Benchmark for ZrI3 (P63/mcm)

### Lattice constant c
| source | value | notes |
|---|---|---|
| r2SCAN+D3(BJ) | 6.538 Å | calculated |
| expt. | 6.67 Å | β-TiCl3 type, X-ray diffraction |

### Density
| source | value | notes |
|---|---|---|
| r2SCAN+D3 | 5.12 g/cm³ | calculated |
| r2SCAN+rVV10 | 5.18 g/cm³ | calculated |
| r2SCAN+D4 | 5 g/cm³ | calculated |
| expt. | 5.18 g/cm³ | hexagonal |

### Lattice constant a
| source | value | notes |
|---|---|---|
| r2SCAN+D3(BJ) | 7.351 Å | calculated |
| expt. | 7.285 Å | hexagonal |
| expt. | 7.25 Å | β-TiCl3 type, X-ray diffraction |

### Formation energy
| source | value | notes |
|---|---|---|
| r2SCAN+rVV10 | -1.108 eV/atom | calculated |
| r2SCAN+D4 | -1.123 eV/atom | calculated |
| r2SCAN+D3 | -1.107 eV/atom | calculated |
| expt. | -431 kJ/mol, or -1.12 eV/atom | formation enthalpy, hexagonal |

### Volume
| source | value | notes |
|---|---|---|
| r2SCAN+rVV10 | 37.84 Å³/atom | calculated |
| r2SCAN+D4 | 39.2 Å³/atom | calculated |
| r2SCAN+D3 | 38.29 Å³/atom | calculated |
| expt. | 37.78 Å³/atom | diffraction |